- orthorhombic ordered In0.6Al0.4N (Imm2, orthorhombic): DFT (PBEsol) (remark: doubtful) static k value 12
- trigonal BaAg2S2 (P-3m1, trigonal): DFT (PBEsol) (remark: without LO-TO splitting) ω_max(Γ) 258 1/cm
- trigonal InGa5N5Sb (P3m1, trigonal): r2SCAN+SOC atomic volume 15 Å³ per atom
- B2 CoFe: HSE06 hybrid DFT net spin moment 2.5 μ_B/atom; vs experiment: saturation moment per atom 2.4 μB (nearly complete atomic order)
- orthorhombic Ti3C2N (Immm, orthorhombic): HSE03 atomic volume 10 Å³ per atom
- rhombohedral CaPtH2 (R-3m, rhombohedral): PET-MAD-S 1.6 (machine-learned potential) frequency of the lowest Γ-point optical mode (negative values denote imaginary frequencies) 120.4 1/cm
- trigonal Pt3Pd2Cu (P-3m1, trigonal): EAM (force field) bulk elastic modulus 241 GPa
- monoclinic Mg2NiN2 (C2/m, monoclinic), +3% biaxial strain in the (001) plane: r2SCAN meta-GGA lattice constant a 10.72 angstrom, b-axis lattice constant 4.226 angstrom, unit-cell edge length c 6.624 angstrom, density ρ 3.590 g/cm3, mean nearest-neighbour (NN) spacing 1.942 angstrom, shortest Ni–X distance (X in the first shell) 1.790 angstrom
- monoclinic VNi (P2_1/m, monoclinic), -1.6% uniaxial strain along [010]: r2SCAN meta-GGA lattice constant a 2.485 angstrom, b-axis lattice constant 4.081 angstrom, unit-cell edge length c 4.565 angstrom, density ρ 7.878 g/cm3, mean nearest-neighbour (NN) spacing 2.420 angstrom, shortest V–X distance (X in the first shell) 2.420 angstrom
- orthorhombic NbZrTa2N4 (Pmm2, orthorhombic): optB88-vdW atomic volume 11 Å³ per atom
- Ti2InZn (P4/mmm): MS1 atomic volume 17 Å³ per atom
- scheelite-type BaMoO4 (I41/a): HSE06 hybrid DFT atomic volume 17 Å³ per atom; vs experiment: volume 16.67 Å³/atom (298 K, diffraction)
- LaLuP2 (P4/mmm): PET-MAD-S 1.6 (machine-learned potential) E_f -1.7 eV/atom
- orthorhombic ordered ZnSe0.5Te0.5 (Pmmn, orthorhombic): PET-OMAD-S (machine-learned potential) atomic volume 21 Å³ per atom
- Cs2YAgBr6 (Fm-3m): DFT (PBEsol) (remark: without LO-TO splitting) ω_max(Γ) 195 1/cm
- rhombohedral Rh2Cu3 (R-3m, rhombohedral), on the lattice of Au2Cu3: AM05+SOC density of states within about 0.2 eV of the Fermi energy 1.182 states/eV per atom, maximum local spin moment 0.817 Bohr magnetons, highest atom-resolved orbital moment mL in absolute value 0.129 Bohr magnetons
- orthorhombic CoRh2Zn (Cmmm, orthorhombic), on the lattice of IrRh2Zn: DFT (PBEsol) mean nearest-neighbour (NN) spacing 2.666 angstrom, avg. NN distance at the Co site (12 neighbors) 2.677 angstrom
- rhombohedral ordered Ga0.5Al0.5Bi (R3m, rhombohedral): PET-OMat-S (machine-learned potential) (remark: metallic, and in good metals electrons carry most of the heat; the lattice part leaves out scattering by electrons, so may be too high) directionally averaged lattice thermal conductivity κL at room temperature 10.86 W/(m K), phonon thermal conductivity perpendicular to the c-axis at room temperature 10.81 W/(m K), lattice contribution to the c-axis thermal conductivity at room temperature 10.98 W/(m K), orientation-averaged phonon thermal conductivity at room temperature for isotopically pure material 10.89 W/(m K)
- Pb3ZnSe2Te2 (Amm2): PET-OMAD-S (machine-learned potential) bulk elastic modulus 38 GPa
- triclinic CsVOBr3Cl (P1, triclinic): r2SCAN meta-GGA (remark: doubtful) CBM effective mass 4.02 m_0
- CrAg3Te4 (P-43m): PBEsol+SOC calculated energy gap 0.0 eV
- Nb (Fddd): SevenNet-l3i5 (machine-learned potential) atomic volume 19 Å³ per atom; vs experiment: Nb (Im-3m): volume 18.07 Å³/atom (diffraction)
- TiZr2Si2 (P4/mbm), on the lattice of TiTa2Si2: SCAN density of states within about 0.2 eV of the Fermi energy 0.845 states/eV per atom
- rhombohedral ordered In1.5Al0.5Se3 (R3, rhombohedral): r2SCAN meta-GGA frequency of the lowest Γ-point optical mode (negative values denote imaginary frequencies) 53.69 1/cm